Calculations on Ti substituting for Cu in anti-ReO3 Cu3N (site fraction 1/24) with DFT (r2SCAN) yield a lattice parameter along the a axis of 3.801 Å, a mean dopant-site bond length (CN = 2) of 1.966 Å and a relative variation of the volume per atom of 0.984 %. Calculations on the (1 0 0) tetragonal BaPtZn3 surface (I4mm) (4.4 Å thick) with DFT (LDA) (remark: doubtful: the cells may differ in a second way, such as a distortion that only some of them made, so their differences needn't come from the stated change) yield an electronic density of states near the Fermi level (within about 0.2 eV) of 0.508 states/eV per atom. With DFT (r2SCAN), we obtain for the (1 0 0) tetragonal CoNbGe2 surface (P4/nmm) (12.9 Å thick) an E_surf of 1.93 J m-2. With AM05, we obtain for W substituting for Ti in ramsdellite TiO2 (site fraction 1/8) (remark: doubtful: the moment doesn't fit the electron count, so bands are partly filled on this k-mesh) a computed widest gap in the density of states around EF of 2.368 eV and a computed E_LUMO − E_HOMO of 0.000 eV. As measured, undoped TiO2 (phase not stated) has a band gap of 3.0 eV (298 K). With hybrid DFT (HSE06), we obtain for Ta substituting for In in chalcopyrite CuInS2 (site fraction 1/8) (remark: doubtful: it includes the strain energy of another functional's geometry) a substitution energy of 1.13 eV. With DFT (PBEsol), we obtain for a (10-10)-oriented slab of RhIn2 (ca. 13 Å thick, outermost indium exchanged for magnesium) a mean distance to the closest neighbouring atom of 2.669 Å, a thickness d from the bottommost to the topmost atom of 10.88 Å and a substituent–host nearest-neighbor distance in the film of 2.603 Å. Calculations on Ti substituting for Ba in tetragonal BaZrO3 (I4/mcm) (site fraction 1/6) with hybrid DFT (HSE06) yield a lattice parameter along the a axis of 5.909 Å, a unit-cell parameter c of 8.338 Å, a mean dopant-site bond length (CN = 12) of 2.792 Å and a relative variation of the volume per atom of -1.171 %. With DFT (r2SCAN), we obtain for Hf5TiMo2N8 (P2/m) an enthalpy of formation of -1.56 eV atom⁻¹. Calculations on a neutral vacant Cl site in orthorhombic ordered ZrBr2.5Cl0.5 (Amm2) (32-site supercell) with HSE06+D3(BJ) yield a computed E_LUMO − E_HOMO of 0.000 eV. Calculations on the (0 1 0) monoclinic ordered Cd0.25Zn0.75Se0.5Te0.5 surface (Cm) (4.2 Å thick) with hybrid DFT (HSE06) yield a computed direct band gap of 3.408 eV. Calculations on IrCoGa2 (P4/mmm) with PET-OMat-S (machine-learned potential) yield a mean atomic volume of 13.1 A^3/atom. With hybrid DFT (HSE06), we obtain for orthorhombic MgO (Ibam) a computed widest gap in the density of states around EF of 4.826 eV and a computed E_LUMO − E_HOMO of 4.826 eV. Measurements on MgO (Fm-3m) find a band gap of 7.8 eV. Calculations on the (1 0 0) monoclinic HfWS4 surface (P2_1) (11.3 Å thick) with HSEsol yield an electron affinity (EA) of 5.09 eV. Calculations on the (0 0 1) cubic Ni4CuSe8 surface (F-43m) (4.9 Å thick) with DFT (LDA) yield a WF of 5.41 eV. Calculations on the (0 1 0) monoclinic BaCuCrTe3 surface (P2_1/m) (8.4 Å thick) with DFT (PBEsol) yield a WF of 3.90 eV. Calculations on the (10-10) hexagonal Sc3Pt2Ag3 surface (P-62m) (6.3 Å thick) with HSEsol (remark: doubtful) yield an electronic density of states near the Fermi level (within about 0.2 eV) of 0.529 states/eV per atom. Calculations on a neutral vacant Sr site (8-fold site) in tetragonal Sr2As (I4/mmm) (30-atom cell, As-rich growth conditions) with PET-OMat-S (machine-learned potential) yield a formation energy E_f of -1.60 eV. With WC, we obtain for monoclinic NiCu2AgAl (Pm) a magnetization M of 0.04 Bohr magnetons per atom. With HISS, we obtain for the (11-20) rhombohedral Mn2Fe2Co surface (R3m) (4.8 Å thick) an electronic density of states near the Fermi level (within about 0.2 eV) of 0.130 states/eV per atom, a spin polarisation of the electronic states near the Fermi level of 81.78 % and a largest local magnetic moment (spin contribution) of 4.043 μ_B. With HSE12s, we obtain for a two-dimensional crystal of rhombohedral ZrSeHI (R3m) (1-layer-thick film) (remark: doubtful) an electron affinity (EA) of 2.48 eV. Calculations on a (100)-oriented slab of YMnPdSi2 (thickness: approx. 8 Å) with DFT (r2SCAN) yield a magnetization M of 0.80 Bohr magnetons per atom. With DFT (r2SCAN), we obtain for the (1 1 0) tetragonal Mn2Au3Al surface (P4mm) (7.1 Å thick) an electronic density of states near the Fermi level (within about 0.2 eV) of 0.343 states/eV per atom and a largest local magnetic moment (spin contribution) of 4.360 μ_B. Calculations on Hg substituting for Al in tetragonal LiAlO2 (I4_1/amd) (site fraction 1/10) with WC yield a substitution energy of 9.75 eV. With DFT (PBEsol), we obtain for the (0 0 1) monoclinic CsInBr2 surface (C2/c) (13.3 Å thick) an electron affinity (EA) of 2.03 eV. Calculations on a neutral O vacancy in LaIrSbO6 (P312) (27-atom cell, from the pure elements) with r2SCAN+D3(BJ) yield a formation energy E_f of 3.37 eV. Calculations on a neutral Y interstitial in YMoN3 (Ama2) (30-atom cell) with DFT (r2SCAN) yield a max. displacement of host atoms of 0.812 Å. With DFT (r2SCAN), we obtain for rhombohedral YLuO3 (R3c) a mean atomic volume of 14.0 A^3/atom. Calculations on Ga substituting for Si in orthorhombic Mg2Si (Pnma) (site fraction 1/16) with hybrid DFT (HSE06) yield a substitution energy of 0.30 eV. With hybrid DFT (HSE06), we obtain for a neutral vacant La site (next to 1 La, 12 Ni and 3 Sc) in monoclinic La3ScNi8 (Cm) (36-site supercell) an electronic density of states near the Fermi level (within about 0.4 eV) of 0.423 states/eV per atom. Calculations on Mg substituting for Ag (site 1 of 2) in rhombohedral Pt3Ag4 (R3) (site fraction 1/16) with DFT (PBEsol) yield an electronic density of states near the Fermi level (within about 0.4 eV) of 0.620 states/eV per atom. With hybrid DFT (HSE06), we obtain for Se substituting for Mg in chalcopyrite MgGeP2 (site fraction 1/8) a computed widest gap in the density of states around EF of 1.639 eV and a computed E_LUMO − E_HOMO of 1.639 eV. Experimentally, undoped MgGeP2 (sphalerite, F-43m) has a band gap of 2.0 eV. With DFT (PBEsol), we obtain for S substituting for P (3-fold site) in hexagonal Y2Ni12P7 (P-6) (site fraction 1/14) a substitution energy of 0.59 eV.